{"formula": "rhombohedral PbIn2SnO6", "sg": "R-3", "xc": "HSE06", "remark": "doubtful: it includes the strain energy of another functional's geometry", "energy of formation [eV per atom]": -1.50}
{"formula": "monoclinic Co2NiCu", "sg": "P21/m", "xc": "PBEsol", "volume [Å³ per atom]": 10.6}
{"formula": "orthorhombic NiZn2O4", "sg": "Imma", "case": "-0.75% equibiaxial strain in (010)", "xc": "SevenNet-0 (machine-learned potential)", "energy relative to the unstrained cell [meV/atom]": 0.811, "mean in-plane stress, positive in tension [GPa]": -1.639}
{"formula": "rhombohedral P", "sg": "R-3m", "case": "2 GPa", "xc": "HSE06+D3", "theoretical smallest direct gap [eV]": 3.027, "measured": "P (black phosphorus (orthorhombic), Cmce) at ambient pressure: band gap 0.33 eV (4.4 K, scanning tunneling spectroscopy)"}
{"formula": "hexagonal TaW4ZrN6", "sg": "P-6m2", "xc": "HSE06", "density of states within about 0.4 eV of the Fermi level [states/eV per atom]": 0.327}
{"formula": "Ba4CaO5", "sg": "I4/m", "case": "on the lattice of Sr4CaO5", "xc": "MACE-MPA-0 (machine-learned potential)", "shear modulus (Hill average) [GPa]": 55.49, "Young's modulus (Hill average) [GPa]": 147.6, "elastic constant C11 [GPa]": 264.1, "elastic constant C12 [GPa]": 107.8, "elastic constant C13 [GPa]": 73.06, "elastic constant C33 [GPa]": 270.5}
{"formula": "Ta3CdN", "sg": "Cmcm", "xc": "MACE-MPA-0 (machine-learned potential)", "bulk modulus [GPa]": 187}
{"formula": "tetragonal ZrTaRu2", "sg": "P4/mmm", "case": "under uniaxial strain of +2.4% in the [100] direction", "xc": "SCAN+rVV10", "volume [Å³ per atom]": 16.4}
{"formula": "In4PbGe3Te4", "sg": "Pm", "case": "+2.25% biaxial strain in the (001) plane", "xc": "rVV10", "remark": "doubtful", "energy relative to the unstrained cell [meV/atom]": 7.065}
{"formula": "tetragonal YAu2Al2", "sg": "I4/mmm", "xc": "r²SCAN", "volume [Å³ per atom]": 19.7}
{"formula": "monoclinic Ba2CuAg3O4", "sg": "C2/m", "case": "+2.4% equibiaxial strain in (001)", "xc": "PBEsol", "theoretical smallest direct gap [eV]": 1.642}
{"formula": "orthorhombic Fe3Co", "sg": "Immm", "case": "+4.5% equibiaxial strain in (010)", "xc": "r²SCAN", "volume [Å³ per atom]": 12.2}
{"formula": "tetragonal Na2MnSnS4", "sg": "I-4", "xc": "DD-PBE0", "reflectance at 589 nm [%]": 16.24, "refractive index at 589 nm": 2.350, "extinction coefficient at 589 nm": 0.000, "refractive index at 193 nm": 2.218, "extinction coefficient at 193 nm": 0.982}
{"formula": "B2 MoW", "xc": "r²SCAN", "remark": "without LO-TO splitting", "top optical phonon [cm⁻¹]": 187}
{"formula": "hexagonal CrPt3", "sg": "P63/mmc", "case": "up-down-up-down spin configuration", "xc": "LDA", "net moment [μB per atom]": 0.00, "measured": "CrPt3 (Cu3Au type, Pm-3m): saturation moment per atom 0.545 μB (0 K, ordered state)"}
{"formula": "tetragonal UAsTe", "sg": "P4/nmm", "xc": "AM05", "volume [Å³ per atom]": 23.7, "measured": "volume 25.36 Å³/atom (diffraction)"}
{"formula": "C2ClNO", "sg": "P-1", "xc": "vdW-DF-C09", "theoretical smallest direct gap [eV]": 3.178}
{"formula": "VCl3", "case": "two-dimensional crystal, constrained to the TiCl3 lattice", "xc": "HSEsol", "electron affinity [eV]": 5.52}
{"formula": "cubic In4SnSe4", "sg": "Pa-3", "xc": "PBEsol", "remark": "without LO-TO splitting", "top optical phonon [cm⁻¹]": 212}
{"formula": "hexagonal C40 TiSi2", "case": "under uniaxial strain of +0.5% in the [1-100] direction", "xc": "r²SCAN", "density of states within about 0.2 eV of the Fermi level [states/eV per atom]": 0.369, "energy relative to the unstrained cell [meV/atom]": 0.374, "uniaxial stress, positive in tension [GPa]": 1.606}
{"formula": "BaHfP2", "sg": "R-3m", "xc": "RPA@r²SCAN", "energy of formation [eV per atom]": -1.24}
{"formula": "orthorhombic Ti3MoSi4", "sg": "Pmmm", "case": "+3% equibiaxial strain in (001)", "xc": "SOGGA", "density of states within about 0.2 eV of the Fermi level [states/eV per atom]": 0.617, "energy relative to the unstrained cell [meV/atom]": 13.39, "mean in-plane stress, positive in tension [GPa]": 5.234}
{"formula": "Zn2InSb2", "sg": "Fmm2", "xc": "r²SCAN", "energy of formation [eV per atom]": 0.01}
{"formula": "Ti4InN2S", "sg": "P-6m2", "case": "-1.2% biaxial strain in the (11-20) plane", "xc": "PBEsol", "density of states within about 0.2 eV of the Fermi level [states/eV per atom]": 0.503, "energy relative to the unstrained cell [meV/atom]": 4.130, "mean in-plane stress, positive in tension [GPa]": -4.334}